Calculated properties

r2SCAN+U predicts that monoclinic Sr2MnWO6 (P21/c) has a largest atomic moment of 4.20 μB, a magnetisation of 0.00 T and a lead of parallel spins over the best other order of -9 meV per magnetic atom. When it is measured, the ordered moment is 4.54 μB (for Mn, 2.4 K, neutron powder diffraction).

r²SCAN predicts that Sc2Cu5Al (R-3m) has a formation energy of -0.28 eV/atom.